Simulation summary

Crystal & Symmetry & System & Method & Remark & Result & lab value \\
\hline
Ti4MnSe8 & F-43m & - & HSE06 & - & calculated band gap Eg 0.0 eV & - \\
Li5ZnCu & C2 & - & vdW-DF-C09 & - & volume 15 Å3/atom & - \\
gunningite (H2ZnSO5) & - & - & r2SCAN+D4 & - & calculated maximum gap around the Fermi energy 5.203 eV; calculated energy separation between the highest filled and lowest empty states 5.203 eV & - \\
Zr2PdGe2 & P4/mbm & (100) surface, 9.9 Å film & r²SCAN & - & average nearest-neighbor distance 2.625 Å; z_max − z_min of the slab's atomic positions 8.792 Å; minimum atomic pair distance r_min 2.488 Å & - \\
In2GeSTe2 & I4mm & - & PBEsol & - & volume 26 Å3/atom & - \\
tetragonal RhLa3Se2(100) surface & I4/mmm, No. 139 & 8.5 Å film & r²SCAN & - & workfunction 2.7 eV & - \\
tetragonal GaRh2V & P4/mmm, No. 123 & - & r²SCAN & - & ΔEf -0.6 eV atom⁻¹ & - \\
hexagonal CrLa3BeS7 & P63, No. 173 & neutral O interstitial defect, 24-atom cell & TM & not the ground state & M_tot per cell 6 Bohr magnetons; maximum spin magnetic moment on a single atom 2.839 Bohr magnetons & - \\
hexagonal AlPt2Y3Mg3(10-10) surface & P-62m, No. 189 & 12.9 Å film & r2SCAN+SOC & doubtful & density of states within about 0.2 eV of the Fermi energy 0.691 states/eV per atom & - \\
monoclinic WMoNb2B2 & Pm, No. 6 & - & PBEsol & - & volume 13 Å3/atom & - \\
La5P4As & Immm & (100) surface, 8.5 Å film & PBEsol & doubtful: the gap is so narrow that the bands may be crossed or inverted & calculated lowest direct bandgap 0.176 eV & - \\
orthorhombic RhMg2 & Cmcm, No. 63 & neutral O interstitial defect, 36-atom cell & r2SCAN+D3(BJ)-ATM & - & density of states within about 0.4 eV of the Fermi energy 0.288 states/eV per atom & - \\
ZrTe2S & P21/m & - & rMS-RPBEl & doubtful: it includes the strain energy of another functional's geometry & ΔEf -0.8 eV atom⁻¹ & - \\
wurtzite-derived Mg2PN3 & - & Sb atom occupying a Mg lattice site, 25% Sb & LDA & doubtful & calculated maximum gap around the Fermi energy 0.756 eV & undoped Mg2PN3 (Cmc21): band gap = 5.0 eV (powder, diffuse reflectance) \\
Ti3SiO & Cmcm & Br substituting for O, 1 in 6 & r²SCAN & - & substitution energy E_sub 7.3 eV & - \\
La2Ag3Cu2 & C2/m & In substituting for Ag (11-fold site), 1 in 12 & HSE06 & - & density of states within about 0.4 eV of the Fermi energy 0.482 states/eV per atom & - \\
orthorhombic ZnCdS2(110) surface & Pna21, No. 33 & 10.3 Å film & HISS & - & ionization energy 6.9 eV & - \\
Ca3GaO & Pm-3m & In substituting for Ga, 1 in 8 & r2SCAN-L & doubtful: it includes the strain energy of another functional's geometry & substitution energy E_sub -0.2 eV & - \\
monoclinic CuIrBa & C2/m, No. 12 & Sr atom occupying a Ba lattice site, 1 in 12 & HSE06 & - & density of states within about 0.4 eV of the Fermi energy 0.279 states/eV per atom & - \\
orthorhombic Nb3N(100) surface & Pnma, No. 62 & 8.2 Å film & r2SCAN+SOC & - & specific surface energy 2.4 J/m² & - \\
orthorhombic Ni3PtCoFe3 & Fmmm, No. 69 & - & LDA & doubtful: it includes the strain energy of another functional's geometry & ΔEf 0.0 eV atom⁻¹ & - \\
rhombohedral Cr7Mo6(10-11) surface & R-3m, No. 166 & 8.2 Å film & PBEsol & - & average nearest-neighbor distance 2.371 Å; z_max − z_min of the slab's atomic positions 7.045 Å; minimum atomic pair distance r_min 2.152 Å & - \\
Ni4Fe & - & thin film exposing the (100) face, about 7 Å thick ({211} on the underlying cubic axes), with Pd for the outermost Ni & PBEsol & - & density of states within about 0.2 eV of the Fermi energy 1.314 states/eV per atom; spin polarisation of the electronic states near the Fermi level -64.58 %; maximum spin magnetic moment on a single atom 2.758 Bohr magnetons & - \\
MoP & - & (110) film, about 8 Å thick, with N for the outermost P & HSE06 & - & density of states within about 0.2 eV of the Fermi energy 0.455 states/eV per atom & - \\
tetragonal Zn5Au2Ir(100) surface & I4/mmm, No. 139 & 10.0 Å film & r²SCAN & - & density of states within about 0.2 eV of the Fermi energy 0.252 states/eV per atom & - \\
tetragonal CrLaCl2F4 & I4/mmm, No. 139 & - & r2SCAN+rVV10 & doubtful & conduction-band effective mass 0.97 m_e & - \\
Fe3Ni & Immm & (010) surface, 9.8 Å film & mBEEF & - & magnetization M 2.3 μB/atom & - \\
rhombohedral Mo7V & R-3m, No. 166 & neutral vacancy on the vanadium sublattice, 32-atom cell, V-rich & r²SCAN & - & formation enthalpy 3.8 eV & - \\
orthorhombic AlCo3Mn2 & Cmmm, No. 65 & - & HISS & - & calculated band gap Eg 0.0 eV & - \\
tetragonal FeTi2(110) surface & I4/mmm, No. 139 & 6.3 Å film & PBEsol & - & workfunction 4.2 eV & - \\
γ-Ag2WO4 & Fd-3m & - & SCAN+rVV10 & - & ΔEf -1.4 eV atom⁻¹ & Ag2WO4 (phase not stated): formation enthalpy = -221.2 kcal/mol (298 K) \\
AlB2-type ZrB2 & P6/mmm & Au substituting for Zr, 1 in 8 & SevenNet-l3i5 (machine-learned potential) & - & substitution energy E_sub 5.5 eV & - \\